compound	space group	experiment	theory	remark	result
orthorhombic CaHf2O5	Cmcm, #63	-	GGA-PBE	-	ρ_calc 6.69 g/cm³; cohesive energy (E_coh) 7.16 eV/atom
hexagonal LiScCrSe3	P6322, #182	-	r²SCAN+rVV10	-	formation energy per atom -1.41 eV/atom
orthorhombic SrCuScS3	Cmcm, #63	-	r²SCAN	-	average volume per atom 20.1 A^3/atom
rhombohedral Sr3Er2O6	R-3c, #167	-	HSE	4f levels left out	computed E_gap 5.14 eV
alpha-CoSO4	-	CoSO4 (Pnma): volume = 11.45 Å³/atom (diffraction)	r²SCAN	-	average volume per atom 11.1 A^3/atom
orthorhombic Li3Hg	Pnma, #62	-	r²SCAN	-	computed E_gap 0.00 eV
monoclinic Ag5Cu3S4	C2/m, #12	-	r²SCAN, on the structure from r²SCANh, of the electrons alone, at long wavelengths	-	r2SCAN refractive index 2.831; r2SCAN birefringence 0.282
triclinic Ac6RuI10	P-1, #2	-	r²SCAN+rVV10	-	maximum on-site magnetic moment 0.26 μ_B; magnetization 0.00 T; energy change from FM to the most stable non-FM ordering -21 meV per magnetic atom
Cu4SiS4	P-43m	-	r²SCAN+rVV10	-	total magnetic moment per atom 0.00 μ_B/atom
tetragonal Rb7Ni2F11	I4/mmm, #139	-	r²SCAN	-	total magnetic moment per atom 0.00 μ_B/atom
monoclinic MnSbO4	P21/c, #14	-	r²SCAN+U	the magnetic order is undecided	maximum on-site magnetic moment 3.38 μ_B; magnetization 0.71 T; energy change from FM to the most stable non-FM ordering 1 meV per magnetic atom
monoclinic CaCrF5	C2/c, #15	-	r²SCAN+rVV10	-	total magnetic moment per atom 0.00 μ_B/atom
TlSc2AsSe2	P-3m1	-	rev-vdW-DF2	-	total magnetic moment per atom 0.00 μ_B/atom
Mo3C2	Cmcm	-	r²SCAN	-	average volume per atom 11.3 A^3/atom
hexagonal Hf3Ta2Pt3	P63/mcm, #193	-	GGA-PBE	-	average volume per atom 18.8 A^3/atom
rhombohedral Gd3Ni2	R-3, #148	Gd3Ni2 (C2/m): net moment = 4.2 μB/atom (at 5 K, by magnetisation, on a polycrystal)	r²SCAN	the magnetic order is undecided	maximum on-site magnetic moment 7.23 μ_B; magnetization 2.36 T; Fermi-level spin polarization magnitude 44 %; energy change from FM to the most stable non-FM ordering 4 meV per magnetic atom